DFT results

crystal	space group	case	theory	remark	result	expt.
LuGaO<sub>3</sub>	I4/mcm	-	PW91	doubtful: it includes the strain energy of another functional's geometry	ΔH<sub>f</sub> -2.57 eV atom⁻¹	-
FeO	Fm-3m	-	PW91	-	calculated bandgap energy 0.00 eV	-
ZnO	P6<sub>3</sub>mc	-	DFT-PBEsol	without LO-TO splitting	highest phonon wavenumber at q = 0 (without LO–TO splitting) 541 cm^-1	-
YScInN3	Imm2	-	rSCAN	doubtful: it includes the strain energy of another functional's geometry	ΔH<sub>f</sub> -1.35 eV atom⁻¹	-
AlSb	F-43m	-3% strain along the [111] axis, no transverse cell relaxation	DFT-PBE	-	avg. NN distance r<sub>NN</sub> 2.652 Å; shortest Sb–X distance (X in the first shell) 2.652 Å; maximum first-shell bond length around antimony 2.678 Å	-
ordered Sc<sub>0.5</sub>In<sub>0.5</sub>N	P4/mmm	uniaxial strain ∥ [110]: -1%	DFT-PBEsol	-	softest optical mode frequency at q = 0 (negative if unstable) 147.1 cm^-1	-
L11 CuPt	R-3m	-	DFT (r2SCAN)	-	mass density 15.73 g/cc; avg. NN distance r<sub>NN</sub> 2.649 Å; lattice constant a 2.717 Å; cell length c 12.81 Å; mean bond length between the Cu site and its 12 nearest neighbours 2.683 Å	a = 2.7, c = 12.9 Å (L1_1 (rhombohedral, ordered)); CuPt (rhombohedral mineral, R-3m): density 15.63 g/cm³ (calculated from X-ray cell)
Mg3CdO4	Pm-3m	-	DFT-PBEsol	doubtful	directionally averaged hole effective mass (harmonic mean) 0.722 m_e	-
WMo<sub>2</sub>	Fmmm	uniaxial strain ∥ [010]: +1%	MACE-MPA-0 (machine-learned potential)	-	volume 15.9 Å³/atom	-
WSeTe	-	free-standing 2D crystal	LAK	-	CBM depth below vacuum 3.59 eV	-
SnGe3O8	C2/m	-0.5% biaxial strain in the (001) plane	SevenNet-0 (machine-learned potential)	-	ΔE vs. the undeformed cell 0.509 meV per atom; average of the two in-plane principal stresses (tension taken as positive) -1.562 GPa	-
La<sub>2</sub>TiO<sub>5</sub>	Pnma	biaxially strained by -2% in the (010) plane	DFT (r2SCAN)	-	lattice constant a 10.81 Å; unit-cell parameter b 3.994 Å; cell length c 11.21 Å; mass density 5.569 g/cc; avg. NN distance r<sub>NN</sub> 2.056 Å; shortest Ti–X distance (X in the first shell) 1.778 Å	La2TiO5 (Pnma): a = 11.009, b = 3.943, c = 11.406 Å (diffraction, on the paper's own axes); unstrained La2TiO5 (Pnma): density 5500 kg/m³
Pt<sub>2</sub>TaSi	Pmc2<sub>1</sub>	uniaxial strain ∥ [001]: +0.75%	DFT-PBE	-	volume 16.0 Å³/atom	-
InN	Pa-3	-	HSEsol	-	calculated bandgap energy 0.00 eV	InN (P63mc): band gap 0.7 eV (300 K, direct)
Ta<sub>5</sub>VN<sub>6</sub>	Cm	-	PET-OMAD-S (machine-learned potential)	-	volume 10.9 Å³/atom	-
TiV<sub>2</sub>NbO<sub>8</sub>	Cmmm	-	DFT-PBE	-	lattice constant a 6.579 Å; unit-cell parameter b 6.616 Å; cell length c 5.934 Å; mass density 4.766 g/cc; avg. NN distance r<sub>NN</sub> 1.961 Å	-
Na<sub>2</sub>TaNbO<sub>6</sub>	R3	biaxially strained by -2% in the (0001) plane	DFT-PBE	doubtful	directionally averaged hole effective mass (harmonic mean) 2.495 m_e	-
CdO	P4<sub>2</sub>/mnm	-	revPBE	-	calculated bandgap energy 0.00 eV	CdO (Fm-3m): optical gap 2.5 eV (direct)
beta-Si<sub>3</sub>N<sub>4</sub>	P6<sub>3</sub>/m	biaxially strained by +3% in the (11-20) plane	DFT (r2SCAN)	-	calculated bandgap energy 4.36 eV	unstrained Si3N4 (amorphous): band gap 5.0 eV (stoichiometric)
LaSc<sub>2</sub>SbO<sub>6</sub>	R32	-	hybrid DFT (HSE06)	-	calculated bandgap energy 1.95 eV	-
Al<sub>3</sub>B<sub>5</sub>N<sub>8</sub>	Imm2	external pressure of 3 GPa	rev-vdW-DF2	-	volume 9.5 Å³/atom	-
corundum-type Cr<sub>2</sub>O<sub>3</sub>	-	biaxially strained by -3% in the (0001) plane	DFT (r2SCAN)	-	magnetization M 0.00 Bohr magnetons per atom	-
ordered Mg<sub>0.5</sub>Zn<sub>0.5</sub>O	P4/mmm	-	DFT (LDA)	-	volume 9.2 Å³/atom	-
Sn<sub>3</sub>ZnO<sub>4</sub>	-	free-standing 2D crystal, biaxial strain ε<sub>∥</sub> = +1.5%	HSE06@PBE	-	calculated bandgap energy 3.43 eV	-
InAlPSb	Pmm2	-	HSE06@PBE	-	calculated bandgap energy 0.86 eV	-
PbGeBr6	P312	-	revPBE	-	calculated bandgap energy 1.05 eV	-
ordered In<sub>0.5</sub>Ga<sub>0.5</sub>Se	R3m	-	PBE+D3(BJ)	-	shear modulus (VRH average) 16.96 GPa; polycrystalline Young's modulus (Hill) 42.58 GPa; elastic modulus C<sub>11</sub> 75.91 GPa; elastic modulus C<sub>12</sub> 21.76 GPa; elastic modulus C<sub>13</sub> 12.56 GPa	-
CsAuBr2Cl	Cm	-	DFT-PBEsol	-	lattice constant a 10.70 Å; unit-cell parameter b 10.74 Å; cell length c 7.699 Å; mass density 5.477 g/cc; avg. NN distance r<sub>NN</sub> 2.690 Å; lattice angle β of the conventional cell 133.9 deg	-
Hf3Ru3As2P	P-6	+3% biaxial strain in the (11-20) plane	DFT-PBEsol	-	DOS within ~0.2 eV of E<sub>F</sub> 0.540 states/eV per atom; average of the two in-plane principal stresses (tension taken as positive) 9.860 GPa	-
NbTi3O8	C2/m	+1.2% biaxial strain in the (100) plane	DFT (r2SCAN)	-	lattice constant a 9.187 Å; unit-cell parameter b 6.043 Å; cell length c 4.720 Å; mass density 4.620 g/cc; avg. NN distance r<sub>NN</sub> 1.985 Å; shortest Nb–X distance (X in the first shell) 1.999 Å	-
HfTiC2	C2/m	+1.2% biaxial strain in the (100) plane	DFT (r2SCAN)	-	volume 11.6 Å³/atom	-
GeSi<sub>5</sub>	C2/m	uniaxial strain ∥ [001]: -1%	GFN1-xTB (tight binding)	-	volume 22.3 Å³/atom	-